DFT results

With HSE06+D3(BJ), we obtain for MoTaS2Se2 (P-6m2, #187) a density of states within about 0.2 eV of the Fermi level of 0.347 states/eV per atom.

Calculations on Sr2SiSe5 (Cm) with PBEsol yield an energy of formation of -1.12 eV/atom.

Calculations on YAgSe2 (C2/m, #12) with r²SCAN+D3(BJ)-ATM (remark: doubtful: it includes the strain energy of another functional's geometry) yield an energy of formation of -1.43 eV/atom.

With r²SCAN, we obtain for Ti3Pt2Si (P4/mmm, #123) a calculated band gap of 0.00 eV.

In experiments on unstrained CdP2 (P43212), the highest zone-centre phonon is 465.7 cm⁻¹ (single crystal, infrared reflectance). Calculations on orthorhombic cadmium diphosphide (+2.4% biaxial strain in the (001) plane) with PET-OMat-S (machine-learned potential) (remark: without LO-TO splitting) yield a top optical phonon of 437 cm-1.

Calculations on dolomite-type BaB2SnO6 with r²SCAN+SOC yield a volume of 12.9 Å³/atom.

With r²SCAN, we obtain for TiSn3O8 (C222, #21) a volume of 13.2 Å³/atom.

With PET-OMat-S+D3(BJ) (machine-learned potential), we obtain for Ga2In2Te5Se (Cm, #8) (remark: without LO-TO splitting) a top optical phonon of 237 cm-1.

Calculations on AuCuCl6 (R-3, #148) with rev-vdW-DF2 (remark: without LO-TO splitting) yield a top optical phonon of 293 cm-1.

Calculations on ZrNb2ReS8 (P3m1) with optPBE-vdW (remark: doubtful) yield an energy of formation of -1.07 eV/atom.

Calculations on BaPtTlSn2 (Imm2) with MACE-MPA-0 (machine-learned potential) (remark: without LO-TO splitting) yield a top optical phonon of 161 cm-1.

With rVV10, we obtain for chlorine azide (Cmc2_1, #36) (remark: without LO-TO splitting) a top optical phonon of 2069 cm-1.

Calculations on MgCu2SiSeTe3 (Cm) with r²SCAN50 yield a calculated smallest direct gap of 3.899 eV.

Calculations on Hf2Sb (Fmmm, #69) with MACE-MPA-0 (machine-learned potential) yield a volume of 22.1 Å³/atom.

With LDA, we obtain for BaGa2Al4 (Cmmm, #65) a volume of 20.2 Å³/atom.

Calculations on Cd2Zn2SeTe3 (P-4m2, #115) with Stillinger-Weber (force field) yield an elastic constant C44 of 28.41 GPa, a Poisson's ratio (Hill average) of 0.309, a longitudinal speed of sound in a polycrystal of 3.791 km/s, a transverse speed of sound in a polycrystal of 1.994 km/s and an elastic Debye temperature of 214.7 K.

With BEEF-vdW, we obtain for MgNb2B6 (P6/mmm, #191) an energy of formation of -0.59 eV/atom.

With PBEsol, we obtain for TaPt6Sn (P4/mmm) a calculated band gap of 0.00 eV.

Calculations on ScCo4Zn (F-43m, #216) (+4.5% uniaxial strain along [111]) with PBEsol yield a volume of 12.6 Å³/atom.

With HSEsol, we obtain for TaCu3Zn2 (P4/mmm, #123) a density of states within about 0.2 eV of the Fermi level of 0.314 states/eV per atom.

Calculations on MgZnS2 (P3m1, #156) (+3% uniaxial strain along [1-100]) with PBEsol yield a volume of 21.1 Å³/atom.

With rev-vdW-DF2, we obtain for La4SnS3 (I4/mmm, #139) a volume of 28.1 Å³/atom.

When unstrained GaSe (P63/mmc) is measured, the volume is 24.24 Å³/atom (diffraction). Calculations on gamma′-gallium selenide (-4.5% biaxial strain in the (0001) plane) with rev-vdW-DF2 yield a volume of 23.4 Å³/atom.

With r²SCAN, we obtain for NaGaSe2 (I-42d, #122) a volume of 26.4 Å³/atom.

Calculations on YNiGa (P-6m2, #187) with PBEsol yield an energy of formation of -0.61 eV/atom.

Calculations on Ca2Cl3F (Pmn21) with PBEsol yield a hole mass (harmonic mean over directions) of 2.297 m_e, a shear modulus (Hill average) of 18.22 GPa, a Young's modulus (Hill average) of 45.67 GPa, a highest zone-centre vibration of the computed cell of 345.5 cm⁻¹, a Poisson's ratio (Hill average) of 0.253 and a longitudinal speed of sound in a polycrystal of 4.480 km/s.

With PET-MAD-S 1.6 (machine-learned potential), we obtain for Zr3CuAu2Ga3Sn3 (P-1, #2) (-1% biaxial strain in the (010) plane) a lowest optical phonon at the zone centre (negative if imaginary) of 36.93 cm⁻¹.

Calculations on Sc2Co3Ga (R-3m, #166) (+1% uniaxial strain along [1-100], other dimensions held) with HSE06 yield a calculated band gap of 0.00 eV.

Calculations on Ba4SeTe3 (Pmmm, #47) (-2.4% biaxial strain in the (001) plane, other dimensions held) with PBEsol yield a static permittivity of 13.0.

Calculations on In2GaP2Sb (P3m1, #156) with HSE06 (remark: without LO-TO splitting) yield a top optical phonon of 332 cm-1.

Calculations on Sr2YScPt4Zn2 (C222) with PBEsol yield a longitudinal speed of sound in a polycrystal of 3.682 km/s, a transverse speed of sound in a polycrystal of 1.750 km/s and an elastic Debye temperature of 210.9 K.

With HSE06, we obtain for Mg3V2O8 (Cmce) a volume of 11.0 Å³/atom.